Simulation summary

With r2SCAN+rVV10, we obtain for AlCdSbTe (R3m, no. 160) an equilibrium crystal shape (ECS) flatness of 1 and a ⟨γ⟩_Wulff of 0.54 J/m².
Calculations on Cs2O3Sn2 (Pnma, no. 62) with r2SCAN+rVV10 yield an atomic volume of 26.2 Å³ per atom. As measured, it has a volume of 26.63 Å³/atom (diffraction).